* Y5Te4Se (space group I4/mmm): r²SCAN+rVV10 volume 28.0 Å³/atom
* Ba4FeTa10O30 (space group Imm2): r²SCAN+U volume 13.5 Å³/atom
* NiMo2Re2S8 (space group #44): DFT (r2SCAN) volume 17.2 Å³/atom
* C8H9N3S (space group #4): r²SCAN+rVV10 volume 9.2 Å³/atom; vs expt.: volume = 9.56 Å³/atom (113 K, diffraction)
* Tl2AgScCl6 (space group R-3): r²SCAN+rVV10 volume 26.1 Å³/atom
* Cs3KW2S8 (space group #164): r²SCAN+rVV10 volume 33.2 Å³/atom
* Zr4TiSiSb2 (space group I4/mcm): DFT (r2SCAN) volume 20.2 Å³/atom
* NaBaAs2 (space group #62): r²SCAN+rVV10 volume 27.9 Å³/atom
* ZnAlON (space group Pca21): DFT (r2SCAN) volume 12.0 Å³/atom
* NiPtCuSn (space group F-43m): DFT (r2SCAN) volume 14.5 Å³/atom
* KNaMnSe3 (space group #2): r²SCAN+rVV10 volume 25.7 Å³/atom
* LiCrSnCl6 (space group #163): r²SCAN+U volume 23.6 Å³/atom
* CaNiGa2 (space group #63): DFT (r2SCAN) volume 18.0 Å³/atom; vs expt.: volume = 18.29 Å³/atom (293 K, diffraction)
* Zn3(BO3)(PO4) (space group #174): DFT (r2SCAN) volume 11.1 Å³/atom; vs expt.: volume = 11.26 Å³/atom (294 K, diffraction)
* Zr4InN2 (space group Cmcm): DFT (r2SCAN) volume 16.6 Å³/atom
* Cs4V2Se7 (space group C2/m): r²SCAN+rVV10 volume 36.6 Å³/atom